DFT results

Formula & Symmetry & Case & Functional & Remark & Result & experiment \\
\hline
Sc₂AsO₂ & I4/mmm, No. 139 & - & DFT (r2SCAN) & without LO-TO splitting & maximum zone-center phonon frequency (no LO-TO splitting) 636 cm^-1 & - \\
Hg₂SeTe & P3m1, No. 156 & on the lattice of Cd2SeTe & DFT (r2SCAN) & - & lowest zone-center optical phonon frequency (negative if imaginary) 13.97 cm^-1 & - \\
BeCN2 & I-4m2 & +3% biaxial strain in the (001) plane & DD-r2SCANH & - & calculated band gap 6.4 eV & - \\
Ga₂AlP₂As & Imm2, No. 44 & - & DFT-LDA & doubtful: it includes the strain energy of another functional's geometry & formation energy per atom -0.4 eV atom⁻¹ & - \\
Cd₅S₂Se₃ & R3m, No. 160 & -1% biaxial strain in the (0001) plane & Stillinger-Weber (force field) & without LO-TO splitting & maximum zone-center phonon frequency (no LO-TO splitting) 372 cm^-1 & - \\
TiW₃CN₃ & Pmm2, No. 25 & - & DFT (r2SCAN) & - & atomic volume 10 A^3/atom & - \\
α-Ga2O3 & R-3c & - & HSEsol & - & calculated band gap 4.5 eV & band gap = 5.1 eV (α, corundum) \\
NbMn4Mg & F-43m & - & DFT (PBEsol) & - & atomic volume 13 A^3/atom & - \\
MgHgZnS₃ & P3m1, No. 156 & - & DFT (r2SCAN) & - & reciprocal of the direction-averaged inverse hole effective mass 0.446 m_0 & - \\
TaNi5 & P-62m & - & LAK & - & electronic DOS in a window of about ±0.2 eV centered on the Fermi energy 0.761 states/eV per atom & - \\
Sc2SSe2 & C2/m & - & PET-MAD-S 1.6 (machine-learned potential) & - & polycrystalline shear modulus in the Voigt-Reuss-Hill approximation 39.13 GPa; Young's modulus (Voigt–Reuss–Hill average) 93.80 GPa; Poisson's ratio (Voigt–Reuss–Hill average) 0.199; polycrystalline longitudinal sound velocity 5.091 km s⁻¹; speed of sound (shear waves, polycrystal) 3.122 km s⁻¹; Debye temperature from elastic wave velocities 359.9 K & - \\
Cd₆SSeTe₄ & P3m1, No. 156 & - & rVV10 & without LO-TO splitting & maximum zone-center phonon frequency (no LO-TO splitting) 175 cm^-1 & - \\
SnPb3C2Ge2 & Pmm2 & - & SOGGA & - & formation energy per atom 0.9 eV atom⁻¹ & - \\
calcite CaCO3 & R-3c & at 8 GPa & DFT-LDA & - & atomic volume 11 A^3/atom & CaCO3 (R-3c) at ambient pressure: volume = 12.27 Å³/atom (diffraction) \\
NbZr4Zn3 & P4/mmm & - & DFT (PBEsol) & - & bulk modulus B 117 GPa & - \\
Sc2NiZn & P4/mmm & - & DFT (PBEsol) & - & formation energy per atom -0.4 eV atom⁻¹ & - \\
SrCa3O4 & Pm-3m & +1% biaxial strain in the (001) plane & PBEsol+D3(BJ) & - & lowest zone-center optical phonon frequency (negative if imaginary) 145.6 cm^-1; mean high-frequency relative permittivity 3.874; zero-frequency electronic refractive index (directional average) 1.968; ne − no 0.004 & - \\
YPtAs & P6₃mc, No. 186 & - & DFT (PBEsol) & - & lowest zone-center optical phonon frequency (negative if imaginary) 68.02 cm^-1 & - \\
Ca₂Cl₃F & Pmn2₁, No. 31 & - & DFT (r2SCAN) & doubtful: the cell and its end members may not have kept one structure & formation energy referenced to the Pnma phases of CaF₂ and CaCl₂ 19.44 meV per atom & - \\
ZrMo₂O₈ & Pmn2₁, No. 31 & +1% uniaxial strain along [001] & DFT (PBEsol) & - & lowest zone-center optical phonon frequency (negative if imaginary) 29.45 cm^-1; mean high-frequency relative permittivity 3.746; zero-frequency electronic refractive index (directional average) 1.935 & - \\
TaPt₂ & Immm, No. 71 & - & DFT (r2SCAN) & - & electronic DOS in a window of about ±0.2 eV centered on the Fermi energy 0.493 states/eV per atom; average Fermi velocity 6.414 10⁵ m/s & - \\
WMoRh₆ & P-6m2, No. 187 & - & HSE12 & - & electronic DOS in a window of about ±0.2 eV centered on the Fermi energy 0.550 states/eV per atom & - \\
Ag₂Al₂STe₂Se & C2, No. 5 & - & DFT (PBEsol) & - & atomic volume 26 A^3/atom & - \\
BiSeI & C2/m, No. 12 & - & HSE06+D3(BJ) & - & bulk modulus B 26 GPa & - \\
SrCaYAgSe₄ & P2/m, No. 10 & -1.6% biaxial strain in the (001) plane & DFT (r2SCAN) & - & lowest zone-center optical phonon frequency (negative if imaginary) 19.39 cm^-1; mean high-frequency relative permittivity 6.167; zero-frequency electronic refractive index (directional average) 2.483 & - \\
MgZn₃W₄O₁₆ & P2, No. 3 & - & DFT (PBEsol) & - & electron effective mass m* 1.44 m_0 & - \\
HfPt₂Te₆ & R-3, No. 148 & - & rev-vdW-DF2 & - & electronic DOS in a window of about ±0.2 eV centered on the Fermi energy 0.294 states/eV per atom; polycrystalline shear modulus in the Voigt-Reuss-Hill approximation 14.55 GPa; Young's modulus (Voigt–Reuss–Hill average) 37.52 GPa; C11 85.31 GPa; C12 30.65 GPa; C13 21.44 GPa & - \\
Ta3Au & Cmmm & - & DFT (r2SCAN) & without LO-TO splitting & maximum zone-center phonon frequency (no LO-TO splitting) 167 cm^-1 & - \\
AgCdI3 & C2/m & - & vdW-DF2 & - & formation energy per atom -0.7 eV atom⁻¹ & - \\
Mg2BrI3 & Pm & - & r2SCAN+D3(BJ) & - & reciprocal of the direction-averaged inverse hole effective mass 0.716 m_0 & - \\
Pb₂TeBr₂ & R-3m, No. 166 & - & DFT-LDA & - & atomic volume 33 A^3/atom & - \\
MnSe & R-3m & - & r2SCAN+SOC & - & magnetic moment per atom 0.0 μB per atom & - \\